First-principles data

Calculations on CaAg2ZrO4 (P2/c, #13) with DFT-r2SCAN yield a volume per atom of 15.5 A^3/atom. With DFT-r2SCAN, we obtain for EuZr3C2N2 (R-3m, #166) a volume per atom of 13.5 A^3/atom. With DFT-r2SCAN, we obtain for Ba2Pt2Al (Fdd2, #43) a volume per atom of 26.6 A^3/atom. With DFT-PBEsol, we obtain for Be3Al2Ge3As8 (I-43m) a volume per atom of 20.5 A^3/atom. With DFT-r2SCAN, we obtain for Pt5Ga2 (Ibam, #72) a volume per atom of 15.2 A^3/atom. Calculations on Cs24Th11TiSe36 (Cm, #8) with HSEsol yield a volume per atom of 36.4 A^3/atom. Calculations on Nb3AlSi2Sb3 (Pmmn) with DFT-r2SCAN yield a volume per atom of 18.7 A^3/atom. With r2SCAN+rVV10, we obtain for scandium(III) telluride (P2/m, #10) a volume per atom of 29.8 A^3/atom. In experiments on Sc2Te3 (Fddd), the volume is 29.41 Å³/atom (298 K, diffraction). Calculations on PdThS3 (Pnma, #62) with r2SCAN+rVV10 yield a volume per atom of 20.7 A^3/atom. Calculations on SrSi6N8 (Imm2, #44) with DFT-r2SCAN yield a volume per atom of 11.7 A^3/atom. When it is measured, the volume is 11.64 Å³/atom (diffraction). Calculations on HgGaS2Cl (I-42d, #122) with r2SCAN+rVV10 yield a volume per atom of 23.8 A^3/atom. Calculations on Mn2CoNi (Fm-3m, #225) with DFT-r2SCAN yield a volume per atom of 12.0 A^3/atom.